DFT results

Crystal, Symmetry, Case, Functional, Remark, V/N [Å^3/atom], measured
WCuAl4, "P4/mmm, #123", -, r2SCAN+SOC, -, 17.0, -
BaSrCa2P2O, "I4mm, #107", -, TM, -, 24.4, -
V2CGe, P63/mmc, -, r2SCAN+SOC, -, 11.7, -
Mg3PCl3, "Pm-3m, #221", -, PET-OMat-S (machine-learned potential), -, 20.6, -
Heusler ScCo2Sn, -, -, LDA, -, 13.9, volume = 14.81 Å³/atom (diffraction)
ScInAl2N4, "P-4m2, #115", at 10 GPa, PBEsol, -, 11.9, -
La3FeBi, "R3m, #160", -2% biaxial strain in the (0001) plane, r²SCAN, -, 28.5, -
CoNi3Si8, Cmmm, -, HSE06, -, 12.7, -
Sn8PbGe, P4/m, -, MACE-MPA-0 (machine-learned potential), doubtful: it relaxed to a cell whose proportions differ from the given one's by over 8%, 27.3, -
Cu4Zn2Al, "I4/mmm, #139", -, MACE-MPA-0 (machine-learned potential), -, 14.2, -
HfN, "P-62m, #189", -, HSE06, -, 12.7, HfN (Fm-3m): volume = 11.53 Å³/atom (diffraction)
ScNi5, "F-43m, #216", +0.8% biaxial strain in the (111) plane, PET-OMAD-S (machine-learned potential), -, 12.0, unstrained ScNi5 (P6/mmm): volume = 12.34 Å³/atom (diffraction)